Calculated properties

Within MACE-MPA-0+D3(BJ) (machine-learned potential), triclinic Mg2BrCl3 [No. 2] is found to have an average volume per atom of 23.4 Å3/atom.
Within LDA, monoclinic Zn2CdO3 [No. 8] is found to have an average volume per atom of 12.8 Å3/atom.
alpha-bismuth(I) iodide was studied in r²SCAN+D3(BJ), where its average volume per atom equals 40.7 Å3/atom. In the lab, BiI (C2/m) shows a volume of 39.31 Å³/atom (diffraction).
Within PBE, hexagonal Pd4GeSi [No. 187] is found to have an average volume per atom of 14.9 Å3/atom.
monoclinic NbTaLi2O6 [No. 12] was studied in MACE-MPA-0 (machine-learned potential), where its average volume per atom equals 12.6 Å3/atom.
NbZr2Ta5Si4 [Cmm2] was studied in r2SCAN, where its average volume per atom equals 16.8 Å3/atom.
cubic TiHfCaSrO6 [No. 216] was studied in PBEsol, where its average volume per atom equals 12.5 Å3/atom.
Within PBEsol, tetragonal MoZrO5 [No. 107] is found to have an average volume per atom of 19.3 Å3/atom.
Pb2RuNbO6 [P4/mbm] was studied in PBE, where its average volume per atom equals 13.2 Å3/atom.
Within PET-OMat-S (machine-learned potential), trigonal Al2ScGa3N6 [No. 157] (biaxially strained by +1% in the (0001) plane) is found to have an average volume per atom of 11.9 Å3/atom.
Within PBE+D3(BJ), TaW2PtSe8 [P-6m2] is found to have an average volume per atom of 20.4 Å3/atom.
BiSb3Te6 [R3m] (+0.5% uniaxial strain along [1-100]) was studied in SevenNet-l3i5+D3(BJ) (machine-learned potential), where its average volume per atom equals 32.0 Å3/atom.
Within r2SCAN, orthorhombic GaInAsSb [No. 46] is found to have an average volume per atom of 28.7 Å3/atom.
rhombohedral CaBaF4 [No. 166] (biaxially strained by +2% in the (0001) plane) was studied in PET-MAD-S 1.6 (machine-learned potential), where its average volume per atom equals 17.0 Å3/atom.
Within EAM (force field), tetragonal NiPtCo6Fe6 [No. 99] is found to have an average volume per atom of 11.5 Å3/atom.
rhombohedral Pb2STe [No. 166] (biaxially strained by -0.5% in the (11-20) plane) was studied in optB88-vdW, where its average volume per atom equals 32.0 Å3/atom.
Within LDA, InGa2ScN4 [P-42m] is found to have an average volume per atom of 12.6 Å3/atom.
tetragonal TiZr2HfO8 [No. 121] (+0.5% uniaxial strain parallel to [110]) was studied in PET-MAD-S 1.6 (machine-learned potential), where its average volume per atom equals 11.0 Å3/atom.
hexagonal dipalladium silicide [No. 189] was studied in PET-OMat-S (machine-learned potential), where its average volume per atom equals 14.4 Å3/atom. Experimentally, it has a volume of 13.94 Å³/atom (diffraction).
Within PET-OMat-S+D3(BJ) (machine-learned potential), defect chalcopyrite CdGa2Se4 [I-4] (-3% biaxial strain in the (001) plane) is found to have an average volume per atom of 24.9 Å3/atom. As measured, unstrained CdGa2Se4 (I-4) has a volume of 25.28 Å³/atom (diffraction).
Hf2TaGeO8 [Pmm2] (at 6 GPa) was studied in MACE-MPA-0 (machine-learned potential), where its average volume per atom equals 10.7 Å3/atom.
Within PET-OMat-S (machine-learned potential), cubic VZn4N4 [No. 215] (at 10 GPa) is found to have an average volume per atom of 11.3 Å3/atom.
cubic zinc monosulfide (biaxially strained by +1% in the (111) plane) was studied in PBEsol, where its average volume per atom equals 19.5 Å3/atom. Experimentally, unstrained ZnS (F-43m) has a volume of 20.51 Å³/atom (diffraction).
orthorhombic ZrAlLuO5 [No. 38] (at 6 GPa) was studied in PET-OMAD-S+D3(BJ) (machine-learned potential), where its average volume per atom equals 12.3 Å3/atom.
cubic GaAgPtSc [No. 216] was studied in MACE-MPA-0 (machine-learned potential), where its average volume per atom equals 17.1 Å3/atom.
cubic antiperovskite Ca3NP was studied in SevenNet-0 (machine-learned potential), where its average volume per atom equals 20.9 Å3/atom. Experimentally, Ca3NP (Pm-3m) has a volume of 21.16 Å³/atom (diffraction).
rhombohedral ZnNiLa2O6 [No. 148] was studied in LDA, where its average volume per atom equals 11.1 Å3/atom.
monoclinic SnGe2Si3N8 [No. 5] (biaxially strained by +1% in the (001) plane) was studied in SevenNet-l3i5 (machine-learned potential), where its average volume per atom equals 11.5 Å3/atom.
monoclinic SnSi3CGe3 [No. 8] (+2.4% uniaxial strain parallel to [001]) was studied in PBE, where its average volume per atom equals 20.6 Å3/atom.
monoclinic LaKC2O6 [No. 8] was studied in PBEsol, where its average volume per atom equals 13.4 Å3/atom.
Within PBEsol, Sr2TiRuO6 [P4/mmm] (-1.2% biaxial strain in the (100) plane) (remark: doubtful) is found to have an average volume per atom of 11.7 Å3/atom.
Within revPBE, trigonal Au3RbSe2 [No. 164] (biaxially strained by +3.6% in the (0001) plane) is found to have an average volume per atom of 34.2 Å3/atom. Experimentally, unstrained Au3RbSe2 (P-3m1) has a volume of 28.17 Å³/atom (diffraction).